Simulation summary

KNa2VO4 (Cmcm) / HSE06 / theoretical E_gap: 5.59 eV
B5H9 (I4mm) / r2SCAN+D4 / E_f: -0.04 eV/atom
Rb2GeS3 (C2/m) / DD-r2SCANH with spin-orbit coupling / DD-r2SCANH minimum direct gap minus fundamental gap: 0.09 eV
Sb2Se3 (antimony(III) selenide) (P-3m1) / r2SCANh / atomic volume: 28.6 Å³/atom; vs measured: Sb2Se3 (Pnma): volume 26.92 Å³/atom (diffraction)
NiGaO(PO4) (C2/c) / HSE06 / theoretical E_gap: 5.18 eV
KYTa2O7 (I-4m2) / HSE06 / theoretical minimum vertical gap between the valence and conduction bands: 4.42 eV / ρ_calc: 6.62 g/cm3 / energy relative to the most stable decomposition products: 58 meV atom⁻¹
Ag2PbP2 (Cmcm) / r2SCAN+rVV10 / atomic volume: 21.3 Å³/atom
Zr2AlSi2 (P4/mbm) / r2SCAN / E_f: -0.69 eV/atom
CsAgTe (Pnma) / DD-r2SCANH with spin-orbit coupling / DD-r2SCANH minimum direct gap minus fundamental gap: 0.00 eV
BaRh2AsP (P4/nmm) / r2SCAN / E_f: -1.01 eV/atom
Al2VO3(OH)3 (Pnma) / r2SCAN+U+rVV10 / E_f: -2.38 eV/atom
Ca3Ru4Ge4 (I-43m) / r2SCAN / ρ_calc: 6.27 g/cm3 / cohesive energy per atom: 4.83 eV/atom / DOS at EF: 0.35 per eV per atom